First-principles data

[r²SCAN] RuSb4 [P21/c, no. 14]: N(E) within ~0.2 eV of E_F = 0.329 states/eV per atom
[PBE+U] Ni3Mn2O7 [Cmc21, no. 36]: enthalpy of formation = -1.34 eV per atom
[PBE+D3(BJ)] W3MoSe5Te3 [Pm], +3.6% shear strain between [010] and [001]: ΔE vs. the undeformed cell = 2.158 meV/atom, shearing stress = 0.874 GPa
[GLLB-SC] Ba2SrTi3O9 [Cmmm, no. 65], at 20 GPa: electron band mass = 0.68 m_0
[WC] NaReO4 [I41/a, no. 88], +2.4% biaxial strain in the (001) plane (remark: doubtful): hole effective mass m_h* harmonically averaged over directions = 3.202 m_0
[PBEsol] Sn2Pb3Si3 [R3m]: N(E) within ~0.2 eV of E_F = 0.422 states/eV per atom
[PBE] Sn5S9Se [P3m1]: computed band gap = 0.72 eV
[PET-OMat-S (machine-learned potential)] MgSc4CdAl2 [R-3m, no. 166], -3% biaxial strain in the (10-10) plane: ΔE vs. the undeformed cell = 17.48 meV/atom, mean biaxial stress (tension positive) = -4.534 GPa
[Buckingham (force field)] anatase TiO2, +3% biaxial strain in the (001) plane: ΔE vs. the undeformed cell = 25.26 meV/atom, mean biaxial stress (tension positive) = 11.35 GPa
[r²SCAN] Rb2Ag2SiGeO6 [C2, no. 5]: electron band mass = 0.41 m_0
[PBEsol] Ru2B3 [P63/mmc, no. 194], -0.5% biaxial strain in the (0001) plane: cell volume per atom = 9.2 Å3/atom; vs lab value: unstrained Ru2B3 (P63/mmc): volume = 9.36 Å³/atom (diffraction)
[MACE-MPA-0+D3(BJ) (machine-learned potential)] Al4S3Se3 [P2/m, no. 10], -0.75% uniaxial strain along [100]: cell volume per atom = 19.6 Å3/atom
[SevenNet-0 (machine-learned potential)] CeZnCuO4 [I4mm, no. 107]: lowest zone-center optical phonon frequency (negative if imaginary) = 78.54 cm⁻¹
[HSE03] vacancy-ordered double perovskite Cs2PtCl6 [Fm-3m, no. 225]: computed band gap = 3.16 eV; vs lab value: optical gap = 2.16 eV (powder)
[MS2] GaTe, freestanding sheet: hole effective mass m_h* harmonically averaged over directions = 2.299 m_0
[PBEsol] Cu6GaSn [Pmm2, no. 25], -0.8% biaxial strain in the (001) plane: cell volume per atom = 12.9 Å3/atom